[DFT (r2SCAN)] CdBe4Te5 (space group No. 119): shear modulus = 32 GPa, Young's modulus = 81 GPa
[DFT (r2SCAN)] Zr3Zn3C (space group No. 227), (3 1 1) slab: surface energy = 2.03 J/m²
[r2SCAN, from the Fermi surface] MgAg5Al2 (space group No. 139): mean plasma frequency = 7.33 eV
[DFT (r2SCAN)] Ta7W5 (space group Cmmm): volume = 17.0 Å³ per atom
[r2SCAN+U] Cu6Mn9O20 (space group No. 2): formation energy = -1.57 eV per atom
[DFT (r2SCAN)] Ti3C2As (space group No. 194), (20-23) slab: surface energy = 1.99 J/m²
[the Bethe-Salpeter equation (on r2SCAN's bands)] Ba3Ga4O9 (space group No. 2): binding energy of the lowest singlet exciton by the Bethe-Salpeter equation = 0.517 eV, height of the lowest singlet exciton above the lowest triplet = 58.1 meV, best-polarised oscillator strength of the first bright exciton = 0.7 per nm³, total oscillator strength of the first bright exciton = 0.243 per nm³, separation of the lowest singlet from the first that isn't dark = 114 meV, height of the first bright exciton above the lowest singlet = 114 meV
[DFT (r2SCAN)] MgTi4Co5 (space group R-3m), (11-20) surface: surface energy = 2.27 J/m²
[r2SCAN+rVV10] Hg4BeS5 (space group No. 82), (1 0 0) slab: surface energy = 0.41 J/m²
[Boltzmann equation in r2SCAN] Hg4CdTeSe4 (space group I-4m2): mean width of the phonons, as a share of their frequency, in r2SCAN at 300 K = 9.5 %
[r2SCAN0] Sr3GeO5 (space group No. 130): computed band gap = 5.85 eV
[r2SCAN+D4] ZrAsTe (space group No. 71), (0 1 0) slab: work function = 5.04 eV
[DFT (r2SCAN)] KPrTe2 (space group No. 166): density = 4.72 g/cm³, energy above competing phases = -139 meV/atom
[DFT (r2SCAN)] KGaTe2 (space group No. 122): formation energy = -0.81 eV per atom
[r2SCAN+rVV10] KBa4O5 (space group No. 71): density = 5.40 g/cm³, energy above competing phases = 58 meV/atom, cohesive energy = 4.86 eV/atom, states at Fermi level = 0.52 per eV per atom
[DFT (r2SCAN)] HfTiZnN (space group Cmcm): bulk modulus = 169 GPa
[the Boltzmann equation for a metal (on r2SCAN's electron-phonon coupling, with PBEsol's spin-orbit correction)] LiHfPd (space group No. 129): mean free path of electrons at 300 K in r2SCAN, with any correction for spin-orbit coupling = 11.9 nm, phonon-limited resistivity at 300 K = 19.72 μΩ cm, resistivity at 300 K of a square wire 8 nm wide in r2SCAN, with any correction for spin-orbit coupling = 37.6 μΩ cm, Drude lifetime of the electrons at 300 K in r2SCAN, with any correction for spin-orbit coupling = 19.9 fs, ratio of the highest to the lowest resistivity by direction in r2SCAN, with any correction for spin-orbit coupling = 1.34, phonon-limited resistivity at 300 K along the best direction in r2SCAN, with any correction for spin-orbit coupling = 18.05 μΩ cm
[Boltzmann equation in r2SCAN+rVV10] orthorhombic indium(II) sulfide (space group No. 58): share of the lattice thermal conductivity that is tunnelling between modes at 300 K by the Boltzmann equation in r2SCAN = 1.68 %, ratio of the best direction's lattice thermal conductivity to the worst's at 300 K by the Boltzmann equation in r2SCAN = 2.36, lattice thermal conductivity in its worst direction at 300 K by the Boltzmann equation in r2SCAN = 3.58 W/(m K), mean width of the phonons, as a share of their frequency, at 300 K by the Boltzmann equation in r2SCAN = 1.90 %, mean lattice thermal conductivity at 300 K by the Boltzmann equation in r2SCAN = 5.95 W/(m K)
[the Boltzmann equation for a metal (on r2SCAN's electron-phonon coupling, with PBEsol's spin-orbit correction)] Al2Hf5N3 (space group R-3m): mean free path of electrons at 300 K in r2SCAN, with any correction for spin-orbit coupling = 5.5 nm, phonon-limited resistivity at 300 K in r2SCAN, with any correction for spin-orbit coupling = 41.04 μΩ cm, resistivity at 300 K of a square wire 8 nm wide in r2SCAN, with any correction for spin-orbit coupling = 53.9 μΩ cm, Drude lifetime of the electrons at 300 K in r2SCAN, with any correction for spin-orbit coupling = 11.6 fs, ratio of the highest to the lowest resistivity by direction in r2SCAN, with any correction for spin-orbit coupling = 1.59, phonon-limited resistivity at 300 K along the best direction in r2SCAN, with any correction for spin-orbit coupling = 35.97 μΩ cm
[DFT (r2SCAN)] tuite (TCP): volume = 11.4 Å³ per atom; vs measured: volume = 11.42 Å³/atom (diffraction)
[DFT (r2SCAN)] Magnéli phase V5O9 (space group P-1): density = 4.74 g/cm³, energy above competing phases = -1 meV/atom, cohesive energy = 6.16 eV/atom
[DFT (r2SCAN)] GdInO3 (space group P63cm): lead of the lowest order, collinear or not, over parallel spins = 3 meV per magnetic atom
[HSEsol] Ba2GeP2 (space group No. 14): computed least direct gap = 1.14 eV, density = 4.73 g/cm³, energy above competing phases = -19 meV/atom
[r2SCAN+rVV10] CuGaSnS4 (space group Imma): bulk modulus = 89 GPa
[DFT (r2SCAN)] MoP2 (space group Cmc21): phonon-limited resistivity at 300 K = 39.9 μΩ cm; vs measured: resistivity = 25.78 μΩ cm (orthorhombic Cmc21, single crystal, 300 K, four-probe resistivity)
[r2SCAN+U] HoFeO3 (space group Pnma): free path beyond which half of the heat is carried at 300 K by the Boltzmann equation in r2SCAN+U = 56.7 nm, share of the heat-carrying phonons' scattering that is by four-phonon collisions at 300 K by the Boltzmann equation in r2SCAN+U = 10.0 %
[DFT (r2SCAN)] BaSr3O4 (space group No. 221), (2 1 0) slab: surface energy = 0.80 J/m²
[r2SCAN, at 300 K with vibrations] Fe3GaSn2 (space group P6/mmm): volume at 300 K with vibrations by r2SCAN = 17.36 Å³ per atom
[r2SCAN+U+rVV10] molysite (iron(III) chloride) (space group No. 148): density = 2.92 g/cm³, energy above competing phases = -97 meV/atom; vs measured: density = 2.898 g/cm³ (298 K)
[DFT (r2SCAN)] Ta2Ru3Pd3 (space group No. 47): density = 13.84 g/cm³, energy above competing phases = 52 meV/atom, cohesive energy = 6.19 eV/atom, states at Fermi level = 0.61 per eV per atom
[r2SCAN+U] Na2Ni3O5 (space group No. 2): density = 5.20 g/cm³, energy above competing phases = 109 meV/atom
[DFT (r2SCAN)] HoRh3Ge7 (space group No. 167): ratio of the second-greatest to the greatest of the three principal plasma energies = 1, share of sunlight that a flat surface absorbs = 46 %, transmittance of daylight through a film 10 nm thick = 17 %, plasmonic quality −ε1/ε2 at 633 nm = 0.00, reflectance at 633 nm = 53 %, contrast of the reflectance between polarisations at 633 nm = 1 points